Simulation summary

Formula  Space group  Method  Lattice parameter a [Å]  Unit cell dimension b [Å]  c [Å]  Crystallographic angle β [deg]  lab value
monoclinic AuI<sub>3</sub>Rb  C2/m  LDA  12.954  7.742  8.280  118.49  a = 13.447, b = 7.873, c = 8.767 Å (single crystal, 200 K, single-crystal X-ray diffraction, on the paper's own axes)